Benchmark for scheelite-type CaSeO4

Lattice constant a: calculated: GGA-PBE 5.119 Å; r²SCAN 5.069 Å; GGA-PBEsol 5.054 Å | expt.: 5.048 Å (synchrotron X-ray powder diffraction)
Lattice constant c: calculated: GGA-PBEsol 11.59 Å; r²SCAN 11.63 Å; GGA-PBE 11.89 Å | expt.: 11.664 Å (synchrotron X-ray powder diffraction); 11.664 Å (tetragonal)
Density: calculated: r²SCAN 4.09 g/cm³; HSE06+D3 4.19 g/cm³; GGA-PBE 3.903 g/cm³; r²SCAN+rVV10 4.15 g/cm³; HSE06 4.05 g/cm³; GGA-PBEsol 4.107 g/cm³; optB86b-vdW 4.07 g/cm³ | expt.: 3.93 g/cm³ (tetragonal)